Simulation summary

Crystal; Symmetry; Method; Mean atomic volume [Å^3/atom]; experiment
ZnAlAsS; R3m, rhombohedral; DFT-HSE06; 21.5; -
ordered Rb2Al2.5In0.5; Imm2, orthorhombic; DFT-PBEsol; 32.3; -
Ta3WMn2; P4/mmm, tetragonal; MACE-MPA-0 (machine-learned potential); 15.4; -
Ta2TiMo5; Fmmm, orthorhombic; DFT-r2SCAN; 16.1; -
Sb6SeTe8; C2/m, monoclinic; r²SCAN+D3(BJ); 32.2; -
Zr3RuZn2; P4/mmm, tetragonal; DFT-PBEsol; 17.5; -
SrZrPI; R3m; DFT-r2SCAN; 27.6; -
La5YAs6; C2/m, monoclinic; DFT-PBEsol; 27.7; -
Bi2SO6; C2/c, monoclinic; DFT-PBEsol; 13.0; -
CaCO3; P-1; DFT-PBEsol; 11.9; volume = 11.35 Å³/atom (293 K, diffraction)
RbKIn2Sb2H2; Pm; PET-OMat-S (machine-learned potential); 30.9; -
In2AsSb; P-4m2; PET-MAD-S 1.6 (machine-learned potential); 31.6; -
ZnIn2Se4; P-42m, tetragonal; DFT-r2SCAN; 27.3; ZnIn2Se4 (I-4): volume = 26.60 Å³/atom (diffraction)
YLuSi2; Pm; DFT-PBEsol; 20.2; -
BaCaMnCoO5; I4/mmm; PET-OMat-S (machine-learned potential); 13.0; -
NbNiCuAl; I-4m2; BEEF-vdW; 13.9; -
HfZr3Ti2Ni2; I4mm, tetragonal; PET-OMat-S (machine-learned potential); 18.1; -
MgYZn2In; F222, orthorhombic; DFT-r2SCAN; 20.9; -
Au7Ag5; C2/m, monoclinic; EAM (force field); 16.8; -
Sb4Sc3BiSe6Te6; Pm, monoclinic; rev-vdW-DF2; 28.7; -
CaBiAsO6; P312; DFT-PBEsol; 13.2; -
SrPtZn; Pnma, orthorhombic; SevenNet-l3i5 (machine-learned potential); 22.3; -
Rb2Na2Cd2Te3Se; Pm, monoclinic; vdW-DF-cx; 34.2; -
Y2GaSi2; Immm, orthorhombic; DFT-r2SCAN; 20.5; -